| formula | space group | case | functional | result | experimental value |
|---|---|---|---|---|---|
| Ru3WTa4 | P4/mmm | - | OFR2 | calculated E_gap 0.00 eV | - |
| Ga2Pt2Y | P4/nmm | - | SevenNet-0 (machine-learned potential) | Voigt–Reuss–Hill shear modulus 10.51 GPa; VRH Young's modulus 30.63 GPa; C11 124.2 GPa; C12 116.5 GPa; C13 116.9 GPa; C33 156.7 GPa | - |
| Au3Pt | R-3m | - | LDA | density of electronic states g(E) within roughly 0.4 eV on either side of the Fermi level 0.406 states/eV per atom | - |
| Ni2TiSc3 | P4/mmm | - | PBEsol | density of electronic states g(E) within roughly 0.4 eV on either side of the Fermi level 1.036 states/eV per atom | - |
| AgAl | P-6m2 | (1,1) superlattice | r2SCAN | density of electronic states g(E) within roughly 0.4 eV on either side of the Fermi level 0.233 states/eV per atom; Voigt–Reuss–Hill shear modulus 38.87 GPa; VRH Young's modulus 103.7 GPa; Poisson's ratio (Voigt–Reuss–Hill average) 0.334; speed of sound (longitudinal, polycrystalline) 4.785 km s⁻¹; polycrystalline transverse sound velocity 2.387 km s⁻¹ | - |
| PtIr3Ba2 | R-3m | - | r2SCAN | cell volume per atom 20.5 Å3/atom | - |
| Zn2MgCaO2S2 | P3m1 | (1,1) superlattice | r2SCAN | hole eff. mass (directional harmonic avg.) 0.542 m0 | - |
| Ir2CoMo | P4/mmm | - | MACE-MPA-0 (machine-learned potential) | Voigt–Reuss–Hill shear modulus 187.2 GPa; VRH Young's modulus 469.6 GPa; C11 525.6 GPa; C12 223.3 GPa; C13 216.4 GPa; C33 507.7 GPa | - |
| Cu4AuAg | C2/m | (2,2) superlattice | MACE-MPA-0 (machine-learned potential) | bulk modulus B_0 121 GPa | - |
| NiO2 (nickel dioxide) | - | 2D sheet, double layer, interlayer rotation 180°, O–O eclipsed across the interface | PBEsol+DMFT | calculated E_gap 1.39 eV | - |
| Sc2AsBi | R-3m | - | PET-OMat-S (machine-learned potential) | ΔE_f -0.99 eV/atom | - |
| M'-yttrium tantalate | - | - | HSE06 | calculated E_gap 5.71 eV | band gap 5.1 eV (powder, absorption edge and luminescence excitation) |